First-principles data

Task: estimate the rev-vdW-DF2 result for tetragonal Pd₂SrZr in No. 123 ((001) in-plane biaxial strain of -1%) (remark: without LO-TO splitting).
Answer: highest optical phonon frequency at Γ 179 cm-1

Task: estimate the HSE result for tetragonal CuGeHf in No. 129.
Answer: calculated band gap 0.00 eV

Task: estimate the r²SCAN+D3(BJ)+SOC result for monoclinic AgPdZn₃ in No. 15 (under an applied pressure of 2.5 GPa).
Answer: calculated band gap 0.00 eV

Q: What does HSE give for monoclinic AlGa₃Sc₄ in No. 8?
A: The D(E) averaged from about 0.2 eV below to about 0.2 eV above EF is 0.678 states/eV per atom.

Task: estimate the r²SCAN+rVV10 result for monoclinic HgO₄WZn in No. 9.
Answer: hole eff. mass (directional harmonic avg.) 0.719 m0 and energy of mixing ΔE_mix (reference states: Zn₂WO₄ and Hg₂WO₄, both in space group C2/c) -102.5 meV/atom

Q: What does LDA give for orthorhombic Ba₄SeTe₃ in No. 47?
A: The hole eff. mass (directional harmonic avg.) is 0.359 m0.

Q: What does HSE give for tetragonal Co₃TaTi₄ in No. 123 (+1.6% [110] uniaxial strain)?
A: The cell volume per atom is 14.0 Å³/atom.

Q: What does r²SCAN+rVV10 give for r-BN in No. 160 (+3% [112̄0] uniaxial strain) (remark: without LO-TO splitting)?
A: The highest optical phonon frequency at Γ is 1327 cm-1.
Experiment gives unstrained BN (rhombohedral, ABC stacking, R3m) a highest zone-centre phonon of 1366 cm⁻¹ (powder, Raman spectroscopy).

Task: estimate the PET-MAD-S 1.6 (machine-learned potential) result for monoclinic GeSi₂Sn in No. 8.
Answer: enthalpy of formation 0.10 eV atom⁻¹

Q: What does LAK give for orthorhombic Cd₂InLiSe₂Te₂ in No. 42 (remark: doubtful: it includes the strain energy of another functional's geometry)?
A: The energy of mixing ΔE_mix (reference states: LiCd₂InTe₄ and LiCd₂InSe₄, both in space group I4̄2m) is 14.67 meV/atom.

Task: estimate the MACE-MPA-0 (machine-learned potential) result for In2Ti2O7 in C2/m (-2% biaxial strain in the (001) plane).
Answer: cell volume per atom 13.9 Å³/atom

Q: What does r²SCAN give for monoclinic Ag₂NiPd₅ in No. 10 (cell parameters taken from Pd₅PtAg₂) (remark: without LO-TO splitting)?
A: The highest optical phonon frequency at Γ is 214 cm-1.

Q: What does GGA-PBEsol give for hexagonal CN₄Nb₄W in No. 187?
A: The enthalpy of formation is -0.95 eV atom⁻¹.

Task: estimate the PET-OMAD-S (machine-learned potential) result for RuAl7 in P4/mmm.
Answer: cell volume per atom 15.1 Å³/atom

Q: What does MACE-MPA-0 (machine-learned potential) give for orthorhombic Ir₂MoTi₃ in No. 65 ((001) in-plane biaxial strain of -1%) (remark: without LO-TO splitting)?
A: The highest optical phonon frequency at Γ is 244 cm-1.

Task: estimate the LDA result for orthorhombic GaInS₂Se in No. 36 (-0.75% [010] uniaxial strain).
Answer: strain energy Es 0.143 meV/atom and uniaxial stress σ (positive in tension) -0.283 GPa

Task: estimate the r²SCAN+rVV10 result for cubic Fe₃Si in No. 225.
Answer: D(E) averaged from about 0.2 eV below to about 0.2 eV above EF 0.707 states/eV per atom, mean magnitude of the group velocity on the Fermi surface 4.143 10⁵ m/s, spin polarisation in the vicinity of the Fermi level -41.06 % and largest local magnetic moment (spin contribution) 2.651 μ_B
Measurements on it find an ordered moment of 2.15 μB (Cu2MnAl type, for Fe, Fe II site).

Q: What does r²SCAN give for tetragonal BaO₆PbTi₂ in No. 99?
A: The lattice parameter a is 3.939 angstrom and the mass density is 6.994 g/cc.

Q: What does EAM (force field) give for Ta3Ni in P4/mmm?
A: The arithmetic mean of the Voigt and Reuss shear moduli is 50.85 GPa, the Young's modulus E in the Hill approximation is 137.6 GPa, the C11 is 183.2 GPa, the C12 is 144.9 GPa, the C13 is 135.5 GPa and the C33 is 208.0 GPa.

Task: estimate the r²SCAN result for In3GaSb4 in P-4m2.
Answer: lowest zone-center optical phonon frequency (negative if imaginary) 38.32 cm-1, average κL at 300 K 11.97 W/m-K, κL (⊥ c, 300 K) 12.54 W/m-K, c-axis component of the lattice thermal conductivity tensor at 300 K 10.82 W/m-K and isotropic average of the lattice thermal conductivity tensor at 300 K in the absence of isotopic disorder 12.05 W/m-K

Task: estimate the r²SCAN result for monoclinic NbO₄Tl in No. 13.
Answer: lowest zone-center optical phonon frequency (negative if imaginary) 84.13 cm-1

Q: What does vdW-DF3-opt1 give for rhombohedral C₂VW in No. 166?
A: The cell volume per atom is 9.6 Å³/atom.

Q: What does GGA-PBEsol give for ScGaCO in P63mc?
A: The bulk modulus B0 is 177 GPa.

Q: What does BLYP give for tetragonal Cl₂F₂KTi in No. 123?
A: The D(E) averaged from about 0.4 eV below to about 0.4 eV above EF is 0.412 states/eV per atom, the spin polarisation in the vicinity of the Fermi level is 95.36 % and the largest local magnetic moment (spin contribution) is 0.909 μ_B.